Computed values

When intermetallic WOs2Al [Fm-3m] is calculated with PET-OMat-S (machine-learned potential) (remark: without LO-TO splitting), the highest optical phonon frequency at Γ is 291 cm-1. We ran r²SCAN+rVV10 on a 2D slab of VSeTe (uniaxial strain of +2% parallel to the shortest primitive vector) (remark: doubtful) and found that its hole effective mass (harmonic mean over directions) is 0.872 mₑ. In the lab, MgS (Fm-3m) shows a volume of 17.61 Å³/atom (diffraction). When magnesium sulfide [P6_3mc] is calculated with GGA-PBEsol, the volume is 22.6 Å³/atom. When InYTeSe [Ima2] is calculated with LDA (remark: doubtful: it includes the strain energy of another functional's geometry), the E_f is -0.92 eV atom⁻¹. We ran GLLB-SC on TiSi2O6 [C222] (remark: doubtful) and found that its electron effective mass m* is 3.70 mₑ. In the lab, unstrained LiH (Fm-3m) shows a static permittivity of 12.9 (298 K, 7Li isotope). We ran GGA-PBEsol on lithium hydride [Fm-3m] (-1.6% [111] uniaxial strain) and found that its ε_s is 13.7. When unstrained Si3N4 (P63/m) is measured, the volume is 10.40 Å³/atom (295 K, diffraction). We ran GFN1-xTB (tight binding) on β-silicon nitride ((11-20) in-plane biaxial strain of +3%) and found that its volume is 11.7 Å³/atom. When CdMg3SSe3 [R3m] is calculated with GGA-PBEsol, the volume is 25.7 Å³/atom. Measurements on unstrained CaCl2 (Pnnm) find a volume of 28.09 Å³/atom (diffraction). When orthorhombic CaCl2 [Pnnm] (+1.2% biaxial strain in the (010) plane) is calculated with GGA-PBE (remark: doubtful: the cell may not be fully relaxed), the volume is 29.3 Å³/atom. We ran GGA-PBE on the titanium vanadium tungsten nitride TiV2WN4 [Pmm2] ((001) in-plane biaxial strain of +0.8%) and found that its volume is 9.5 Å³/atom. When the gallium aluminum nitride Ga5AlN6 [Cm] ((100) in-plane biaxial strain of +1.5%) is calculated with GGA-PBE, the a is 16.50 Å, the lattice parameter b is 3.251 Å, the lattice parameter c is 5.289 Å, the density ρ is 5.381 g/cc, the avg. NN distance r_NN is 1.954 Å and the minimum distance from Al to its nearest neighbors is 1.909 Å. We ran MEAM (force field) on intermetallic CoCu3 [Cmmm] and found that its wavenumber of the lowest-lying optical phonon at the Brillouin zone centre (negative if imaginary) is 111.2 cm-1. When the hafnium tantalum molybdenum carbide HfTa2Mo3C6 [Pm] (sheared by +5.4% between the [001] and [010] axes) is calculated with GGA-PBE, the average DOS within approximately ±0.4 eV of the Fermi level is 0.379 states/eV per atom. We ran PW91 on MnPtAgSn [F-43m] and found that its total magnetic moment per atom is 1.00 μ_B/atom. When the magnesium zinc oxide MgZn2O3 [Cmc2_1] is calculated with MACE-MPA-0 (machine-learned potential), the volume is 12.3 Å³/atom. In the lab, unstrained TiN (Fm-3m) shows a volume of 9.51 Å³/atom (diffraction). We ran PET-OMAD-S (machine-learned potential) on rocksalt titanium nitride [Fm-3m] (+1% [110] uniaxial strain) and found that its volume is 9.3 Å³/atom. We ran GGA-PBEsol on FeGeSi [Cmmm] ((001) in-plane biaxial strain of -1%) and found that its first-shell Fe bond distance (max.) is 2.522 Å and its lattice strain perpendicular to the (001) planes is 0.583 %. We ran PET-OMAD-S (machine-learned potential) on Ca2CdGeO5 [Pmm2] and found that its volume is 19.5 Å³/atom. We ran GGA-PBEsol on rutile cobalt(II) fluoride ((001) in-plane biaxial strain of -0.8%) and found that its total magnetic moment per atom is 1.00 μ_B/atom. When a 2D slab of tantalum molybdenum telluride TaMoTe4 is calculated with GGA-PBE, the E_f is -0.28 eV atom⁻¹. When matlockite-type SrFBr is calculated with PBEsol+D3(BJ), the calculated E_g is 4.80 eV. We ran GGA-PBE on the magnesium cadmium mercury telluride MgCdHgTe3 [P3m1] and found that its calculated direct band gap is 0.383 eV. We ran r²SCAN on the potassium manganese hydride KMnH3 [Pm-3m] (FM) and found that its calculated E_g is 0.00 eV. We ran PBE+U on the strontium chromium oxide SrCr3O6 [C2/m] and found that its total magnetic moment per atom is 0.80 μ_B/atom.